First-principles data

1. Cd2ZnSe2Te (space group No. 156): PBEsol ΔEf -0.51 eV atom⁻¹
2. HgZn4S5 (space group No. 82), +1.6% biaxial strain in the (001) plane: PBEsol minimum optical phonon frequency ω_min at the Γ point (imaginary modes negative) 56.74 cm⁻¹
3. SrPtZn2 (space group No. 166), on the lattice of SrPtAl2: HSE06 calculated band gap Eg 0.00 eV
4. BaAu (space group P63/mmc): r2SCAN ΔEf -0.68 eV atom⁻¹
5. Ta2NbSi2C5 (space group P3m1): PET-MAD-S 1.6 (machine-learned potential) minimum optical phonon frequency ω_min at the Γ point (imaginary modes negative) 72.93 cm⁻¹
6. BaPtSi3 (space group No. 107): r2SCAN average DOS within approximately ±0.2 eV of the Fermi level 0.315 states/eV per atom
7. SnGeO4 (space group No. 119): PBEsol minimum optical phonon frequency ω_min at the Γ point (imaginary modes negative) 142.0 cm⁻¹, orientation-averaged phonon thermal conductivity at 300 K 10.73 W m⁻¹ K⁻¹, isotopically pure lattice thermal conductivity κ_pure at 300 K, averaged over x, y and z 10.86 W m⁻¹ K⁻¹
8. Ni3N (space group No. 182): PET-OMAD-S (machine-learned potential) (remark: without LO-TO splitting) highest phonon wavenumber at q = 0 (without LO–TO splitting) 627 cm⁻¹
9. ScBC (space group No. 194): r2SCAN+D3(BJ)-ATM ΔEf -0.74 eV atom⁻¹
10. BaZnBiF (space group No. 129): r2SCAN volume per atom 25.1 A^3/atom
11. KLi2PO3S (space group No. 8): r2SCAN volume per atom 14.2 A^3/atom
12. Ti2W3CN4 (space group No. 156): PBEsol calculated band gap Eg 0.00 eV
13. Mn2GaSi (space group No. 123): HSE06 (remark: doubtful) arithmetic mean of the Voigt and Reuss shear moduli 24.54 GPa, VRH-averaged elastic modulus E 64.14 GPa, C11 103.2 GPa, C12 19.68 GPa, C13 32.24 GPa, C33 128.1 GPa
14. Lu2NiZn (space group No. 225): BLYP volume per atom 20.4 A^3/atom
15. Be3HgZn2Te6 (space group No. 156): rSCAN calculated band gap Eg 1.11 eV
16. GaAl5P5As (space group No. 8): GFN1-xTB (tight binding) Debye temperature from elastic constants 429.8 K
17. MgZrF6 (space group No. 12): WC volume per atom 15.8 A^3/atom
18. FrBe2BO3F2 (space group R32), -1% biaxial strain in the (0001) plane: PBEsol minimum optical phonon frequency ω_min at the Γ point (imaginary modes negative) 58.95 cm⁻¹, average high-frequency dielectric constant 2.423, directionally averaged long-wavelength refractive index 1.557, extraordinary minus ordinary refractive index -0.061
19. zinc-blende BP, -1.6% uniaxial strain along [001]: HSE06 (remark: without LO-TO splitting) highest phonon wavenumber at q = 0 (without LO–TO splitting) 851 cm⁻¹; vs lab value: unstrained BP (zinc blende, F-43m): highest zone-centre phonon 794 cm⁻¹ (300 K, Raman scattering)
20. Ti5Ir (space group No. 123): PET-OMAD-S (machine-learned potential) bulk modulus 123 GPa
21. PtAu2Hg (space group No. 35): HSE06 calculated band gap Eg 0.00 eV
22. NbMo4Pt2Rh (space group No. 115): r2SCAN+SOC ΔEf -0.24 eV atom⁻¹
23. Al2PAs (space group No. 26), +1.5% uniaxial strain along [100], other dimensions held: GFN1-xTB (tight binding) energy relative to the unstrained structure 1.711 meV atom⁻¹, σ_uniaxial (tensile > 0) 1.682 GPa
24. Sr2Zn3Al5 (space group No. 115): PET-MAD-S 1.6 (machine-learned potential) volume per atom 21.0 A^3/atom
25. Mg2Cd3S3Se2 (space group No. 160), -1.5% biaxial strain in the (0001) plane: HSE06 calculated lowest direct bandgap 1.858 eV, energy relative to the unstrained structure 3.533 meV atom⁻¹, avg. in-plane stress (+ = tension) -1.480 GPa
26. TiCu3Al2 (space group No. 123): PET-OMat-S (machine-learned potential) C44 96.26 GPa, polycrystalline Poisson's ratio ν (Hill average) 0.320, polycrystalline longitudinal elastic wave velocity vl 5.684 km/s, transverse acoustic velocity vT in polycrystalline form 2.923 km/s, Debye temperature from elastic constants 408.4 K
27. BaGd2O3 (space group C2/m): PBEsol lattice constant a 6.092 Å, lattice constant b 3.502 Å, cell length c 8.914 Å, density 8.728 g cm⁻³, average nearest-neighbor distance 2.433 Å, lattice parameter β (conventional cell) 90.07 °
28. MgZn2O3 (space group Imm2): r2SCAN minimum optical phonon frequency ω_min at the Γ point (imaginary modes negative) 118.7 cm⁻¹, orientation-averaged phonon thermal conductivity at 300 K 34.58 W m⁻¹ K⁻¹, isotopically pure lattice thermal conductivity κ_pure at 300 K, averaged over x, y and z 37.28 W m⁻¹ K⁻¹
29. SrZnC2N4 (space group Cmcm): r2SCAN orientationally averaged effective hole mass (harmonic average) 1.569 m0
30. ZnHfO3 (space group No. 148): SevenNet-l3i5 (machine-learned potential) volume per atom 11.9 A^3/atom
31. BaCu3Si (space group No. 160): PBEsol+SOC average DOS within approximately ±0.2 eV of the Fermi level 0.314 states/eV per atom
32. Sc2Se3 (space group No. 62), +4.5% biaxial strain in the (001) plane: PBE0+SOC calculated band gap Eg 1.60 eV; vs lab value: unstrained Sc2Se3 (Fddd): band gap 2.13 eV